First-principles data

Within optB88-vdW, hexagonal CdSe (uniaxial [0001] strain of -3%) is found to have a volume of 29.4 Å³/atom. As measured, unstrained CdSe (P63mc) has a volume of 28.05 Å³/atom (diffraction).
WO3 (Pbcm) was studied in PBEsol, where its volume equals 13.9 Å³/atom. When WO3 (P21/c) is measured, the volume is 13.22 Å³/atom (diffraction).
ordered W0.5Mo0.5Te2 (No. 8) was studied in LDA, where its volume equals 24.5 Å³/atom.
Al3AsPSb (No. 156) (biaxially strained by -1.5% in the (0001) plane) was studied in LAK, where its volume equals 24.2 Å³/atom.
Within PBEsol, Co3Fe2Ni3 (No. 69) is found to have a volume of 10.6 Å³/atom.
HfN4Nb3 (No. 187) (biaxially strained by -0.75% in the (10-10) plane) was studied in PET-OMAD-S (machine-learned potential), where its volume equals 10.6 Å³/atom.
Within PBEsol, AlNi6Pd (No. 123) (biaxially strained by +1.6% in the (001) plane) is found to have a volume of 11.3 Å³/atom.
GeSb2SeTe3 (No. 44) was studied in PBE, where its volume equals 32.7 Å³/atom.
Within PBE, beta-quartz-type BeF2 (remark: doubtful) is found to have a volume of 12.6 Å³/atom. As measured, BeF2 (P6222) has a volume of 12.43 Å³/atom (diffraction).
Within PBE, Si3C2Ge (Imm2) is found to have a volume of 13.4 Å³/atom.
Within PBEsol, CaO6SrTi2 (No. 121) (biaxially strained by -1.2% in the (001) plane) is found to have a volume of 11.2 Å³/atom.
Within GFN1-xTB (tight binding), SnSi4Ge5 (I-4) (+1% uniaxial strain along [001]) is found to have a volume of 23.9 Å³/atom.
S2ScTa (No. 164) was studied in SevenNet-l3i5 (machine-learned potential), where its volume equals 16.4 Å³/atom.
Within PBEsol, Bi2InTl (No. 156) is found to have a volume of 39.1 Å³/atom.
N2RuZr (No. 166) was studied in PBE, where its volume equals 10.7 Å³/atom.
Within MACE-MPA-0 (machine-learned potential), PbSi9 (No. 5) is found to have a volume of 17.0 Å³/atom.